{"compound": "ZnCN2", "space_group": "#12", "method": "r2SCAN meta-GGA", "total (electronic + ionic) dielectric constant": 16.2}
{"compound": "RbScSbH", "space_group": "P3m1", "method": "GGA-PBEsol", "total (electronic + ionic) dielectric constant": 10.2}
{"compound": "Be2Zn2TeS3", "space_group": "#8", "method": "GGA-PBEsol", "total (electronic + ionic) dielectric constant": 9.2}
{"compound": "LaRhF6", "space_group": "#148", "method": "r2SCAN meta-GGA", "total (electronic + ionic) dielectric constant": 7.2}
{"compound": "SrCuSF", "space_group": "P4/nmm", "method": "GGA-PBEsol", "total (electronic + ionic) dielectric constant": 13.0}
{"compound": "Hf2N2Se", "space_group": "#71", "method": "GGA-PBEsol", "total (electronic + ionic) dielectric constant": 26.2}
{"compound": "KAgTe", "space_group": "#129", "method": "GGA-PBEsol", "remark": "doubtful", "total (electronic + ionic) dielectric constant": 12.3}
{"compound": "Rb2GeCl2Br4", "space_group": "#12", "method": "GGA-PBEsol", "remark": "doubtful", "total (electronic + ionic) dielectric constant": 7.6}
{"compound": "K3BAs2", "space_group": "C2/c", "method": "GGA-PBEsol", "total (electronic + ionic) dielectric constant": 9.8}
{"compound": "MgCu2SiS4", "space_group": "#121", "system": "biaxially strained by +1.5% in the (001) plane", "method": "r²SCAN+D3(BJ)", "total (electronic + ionic) dielectric constant": 8.3}
{"compound": "post-perovskite MgGeO3", "method": "r²SCAN+D3(BJ)", "total (electronic + ionic) dielectric constant": 18.7, "measured": "MgGeO3 (Pbca): static permittivity = 6.8 (polycrystal, microwave dielectric measurement)"}
{"compound": "CuBiW2O8", "space_group": "P1", "system": "-0.5% biaxial strain in the (001) plane", "method": "r2SCAN meta-GGA", "total (electronic + ionic) dielectric constant": 43.5}
{"compound": "K2TlBiI4Br2", "space_group": "#1", "method": "GGA-PBEsol", "total (electronic + ionic) dielectric constant": 12.8}
{"compound": "TiAuIn", "space_group": "F-43m", "method": "GGA-PBEsol", "remark": "doubtful", "total (electronic + ionic) dielectric constant": 31.2}
{"compound": "rock salt CaO", "space_group": "#225", "system": "biaxially strained by -0.8% in the (111) plane", "method": "DFT-LDA", "total (electronic + ionic) dielectric constant": 14.4, "measured": "unstrained CaO (Fm-3m): static permittivity = 11.1 (infrared dielectric response)"}
{"compound": "CsHS", "space_group": "I4/m", "method": "r²SCAN+D3(BJ)", "total (electronic + ionic) dielectric constant": 7.5}
{"compound": "Be4ZnCd3Se8", "space_group": "#1", "method": "GGA-PBEsol", "total (electronic + ionic) dielectric constant": 9.7}
{"compound": "CaTl2I4", "space_group": "#12", "system": "2 GPa", "method": "r2SCAN meta-GGA", "total (electronic + ionic) dielectric constant": 12.7}
{"compound": "sphalerite ZnTe", "system": "sheared by +3% between the [001] and [110] axes", "method": "PBEsol+U", "remark": "doubtful", "total (electronic + ionic) dielectric constant": 11.3, "measured": "unstrained ZnTe (zincblende, F-43m): static permittivity = 10.1 (single crystal, clamped)"}
{"compound": "SbAsN6", "space_group": "#146", "system": "+0.5% [11-20] uniaxial strain", "method": "GGA-PBEsol", "remark": "doubtful", "total (electronic + ionic) dielectric constant": 15.8}
{"compound": "RbBrF2", "space_group": "R-3m", "system": "-2.25% biaxial strain in the (0001) plane, other dimensions held", "method": "r2SCAN meta-GGA", "total (electronic + ionic) dielectric constant": 4.9}
{"compound": "La3TaO7", "space_group": "Cmcm", "system": "on the lattice of Y3TaO7", "method": "GGA-PBEsol", "total (electronic + ionic) dielectric constant": 20.3}
{"compound": "Sr2ScO3Cl", "space_group": "#129", "system": "-1.5% [110] uniaxial strain", "method": "r2SCAN meta-GGA", "total (electronic + ionic) dielectric constant": 22.8}
{"compound": "Sr2La2Ag2Se5S", "space_group": "#12", "method": "GGA-PBEsol", "remark": "doubtful", "total (electronic + ionic) dielectric constant": 16.7}